DFT results

| Crystal | Symmetry | Case | Functional | Remark | Cell volume per atom [Å^3/atom] | measured |
|---|---|---|---|---|---|---|
| rock-salt barium sulfide | - | +1.5% biaxial strain in the (001) plane | DFT (PBE) | - | 34.2 | unstrained BaS (Fm-3m): volume 32.58 Å³/atom (diffraction) |
| tetragonal lithium sulfide | #136 | - | rev-vdW-DF2 | - | 18.1 | Li2S (Fm-3m): volume 15.62 Å³/atom (diffraction) |
| Mn | Im-3m | - | DFT (PBE) | not the ground state | 10.9 | Mn (I-43m): volume 12.20 Å³/atom (diffraction) |
| orthorhombic CdBeSSe | #25 | - | DFT (PBEsol) | - | 20.4 | - |
| hexagonal close-packed thulium | - | +1.5% biaxial strain in the (0001) plane | CHGNet 0.3.0 (machine-learned potential) | - | 30.5 | unstrained Tm (P63/mmc): volume 30.27 Å³/atom (diffraction) |
| orthorhombic silver sulfide | #63 | - | PET-OMat-S (machine-learned potential) | doubtful: it relaxed to a cell whose proportions differ from the given one's by over 8% | 22.8 | Ag2S (P21/c): volume 18.95 Å³/atom (diffraction) |
| rhombohedral CuYOS | #160 | - | DFT (PBEsol) | - | 15.7 | - |
| Fe4GeSi3 | R3 | -2% biaxial strain in the (0001) plane | DFT (PBEsol) | - | 10.8 | - |
| GeSiO4 | P-421m | -1.2% biaxial strain in the (001) plane | DFT (PBEsol) | - | 8.5 | - |
| monoclinic LiSbS2 | #15 | +0.8% uniaxial strain along [010] | DFT (PBEsol) | - | 19.8 | - |
| trigonal Li3Bi2PS6 | #164 | - | SevenNet-l3i5 (machine-learned potential) | - | 19.9 | - |
| tetragonal yttrium nickel borocarbide | #139 | at 5 GPa | DFT (PBE) | - | 10.6 | - |
| orthorhombic TiHf2NbSi4 | #47 | +1.6% biaxial strain in the (100) plane | DFT (PBEsol) | - | 16.2 | - |
| monoclinic In2GaAlO6 | #8 | - | DFT (r2SCAN) | - | 11.7 | - |
| rhombohedral Sc3In2N5 | #166 | -1.2% biaxial strain in the (0001) plane | DFT (PBEsol) | - | 11.5 | - |
| CdCl2 | P63mc | - | PBE+D3+SOC | - | 25.1 | CdCl2 (R-3m): volume 24.94 Å³/atom (diffraction) |